We ran PBEsol on ScYN2 in Pmmn and found that its mean atomic volume is 12.7 Å³ per atom.

We ran optB86b-vdW on Nb2ScZn in No. 123 and found that its formation energy from the elements is 0.00 eV per atom.

When nickel disilicide in No. 225 (+2.25% (110) biaxial strain) is calculated with LDA, the near-Fermi-level density of states (DOS, window half-width ≈ 0.2 eV) is 0.309 states/eV per atom, the mean Fermi speed is 6.585 10⁵ m/s, the strain energy per atom is 9.960 meV per atom and the avg. in-plane stress (+ = tension) is 5.454 GPa.

We ran vdW-DF-C09 on AsAuLa in No. 156 and found that its near-Fermi-level density of states (DOS, window half-width ≈ 0.2 eV) is 0.629 states/eV per atom and its mean Fermi speed is 3.713 10⁵ m/s.

When Ga3Al2BAs6 in P3m1 (+1.6% biaxial strain in the (0001) plane) is calculated with LDA (remark: doubtful: the gap is so narrow that the bands may be crossed or inverted), the calculated direct band gap is 0.080 eV.

When H6Li2MgZn in No. 146 (P = 6 GPa) is calculated with N12 (remark: without LO-TO splitting), the maximum zone-center phonon frequency (no LO-TO splitting) is 1564 1/cm.

We ran HSE06 on Pb5SrTe6 in No. 12 (in the SrCa5Te6 lattice) and found that its calculated direct band gap is 1.446 eV.

When Mo10NbTa in No. 12 is calculated with PBEsol, the v_L (polycrystal) is 6.226 km/s, the S-wave velocity of the polycrystalline material is 3.280 km/s and the Debye temperature derived from elastic moduli is 436.5 K.

When LaInTe2 in Amm2 is calculated with PET-OMAD-S (machine-learned potential), the formation energy from the elements is -1.04 eV per atom.

We ran OFR2 on Hf3BN in R3m and found that its near-Fermi-level density of states (DOS, window half-width ≈ 0.2 eV) is 0.626 states/eV per atom.

We ran PET-MAD-S 1.6 (machine-learned potential) on Ba2GaO6Ta in No. 225 and found that its bulk modulus is 165 GPa.

When CsRbS2 in No. 44 is calculated with PBEsol, the m_h* (harmonic average over directions) is 2.135 m₀, the G_Hill is 4.66 GPa, the VRH Young's modulus is 12.64 GPa, the Voigt-Reuss-Hill Poisson ratio ν_VRH is 0.356 and the v_L (polycrystal) is 2.619 km/s.

We ran r2SCAN on Pb5SnTe6 in C2/m (+1.5% biaxial strain in the (100) plane) and found that its minimum optical phonon frequency ω_min at the Γ point (imaginary modes negative) is -36.28 1/cm.

When Ca4Co in No. 221 is calculated with LAK, the near-Fermi-level density of states (DOS, window half-width ≈ 0.2 eV) is 0.686 states/eV per atom.

When metallic silver is calculated with WC, the mean atomic volume is 16.9 Å³ per atom. As measured, Ag (Fm-3m) has a volume of 17.05 Å³/atom (293 K, diffraction).

We ran PBEsol on CoMg4NiSc4 in No. 65 and found that its mixing enthalpy with respect to I4/mmm Mg2Sc2Co and I4/mmm Mg2Sc2Ni is 2.950 meV per atom, its Voigt-Reuss-Hill Poisson ratio ν_VRH is 0.276, its v_L (polycrystal) is 5.494 km/s, its S-wave velocity of the polycrystalline material is 3.058 km/s and its Debye temperature derived from elastic moduli is 376.1 K.

We ran r2SCAN on MnNiTaTi in No. 216 (+1% (001) biaxial strain, out-of-plane dimension fixed) and found that its mean nearest-neighbour (NN) spacing is 2.627 Å, its smallest first-neighbour distance of titanium is 2.627 Å and its d_max from Ti to its first coordination shell is 2.627 Å.

We ran r2SCAN on O8Sc3Y in No. 8 (+1.6% (010) biaxial strain, out-of-plane dimension fixed) and found that its ε_s is 13.9.

We ran rVV10 on O8TiW2 in No. 164 (remark: doubtful: the cell is unstable against strain in DFT) and found that its C11 is 32.33 GPa, its C12 is 175.4 GPa, its C13 is 28.78 GPa, its C33 is 24.79 GPa and its C44 is -51.54 GPa.

We ran HSE06 on Au2Ag2SnSb in I4mm and found that its calculated energy band gap is 0.00 eV.

When CdHg4S5 in I-4 is calculated with PBEsol, the bulk modulus is 60 GPa.

We ran MACE-MPA-0 (machine-learned potential) on cadmium aluminum sulfide in No. 111 (in the MgAl2S4 lattice) (remark: without LO-TO splitting) and found that its maximum zone-center phonon frequency (no LO-TO splitting) is 456 1/cm. When unstrained CdAl2S4 (I-4) is measured, the highest zone-centre phonon is 446.9 cm⁻¹ (single crystal, Raman scattering at room temperature).

When Al3Cd2La6Zn in No. 65 is calculated with HSE06, the mean atomic volume is 28.6 Å³ per atom.

When AsIn6P4Sb in No. 156 is calculated with PET-OMAD-S (machine-learned potential), the bulk modulus is 56 GPa.

We ran MS0 on CdMg2S5Zn2 in No. 160 and found that its conduction-band effective mass is 0.22 m₀.

We ran PBEsol on C2MgMnO6 in No. 148 (-1.5% (10-10) biaxial strain) and found that its minimum optical phonon frequency ω_min at the Γ point (imaginary modes negative) is 168.9 1/cm.

When Se2Te2TiZr in No. 156 is calculated with r2SCAN+rVV10 (remark: doubtful: it includes the strain energy of another functional's geometry), the formation energy from the elements is -1.18 eV per atom.

We ran PBEsol on BaTe4Tl2 in No. 66 and found that its mean atomic volume is 37.2 Å³ per atom.

We ran LDA on SrPdH4 in Immm (+3% shear strain between [001] and [100]) and found that its strain energy per atom is 0.463 meV per atom and its stress in shear is 0.429 GPa.

When Al3Sr2Zn in No. 166 is calculated with rSCAN, the near-Fermi-level density of states (DOS, window half-width ≈ 0.2 eV) is 0.522 states/eV per atom.

When LaGeAl3 in I4mm is calculated with r2SCAN, the resistivity ρ at 300 K is 22.3 μΩ-cm.

We ran r2SCAN on AlAu2InS2Se2 in No. 5 (-3% (010) biaxial strain) and found that its strain energy per atom is 10.15 meV per atom and its avg. in-plane stress (+ = tension) is -2.289 GPa.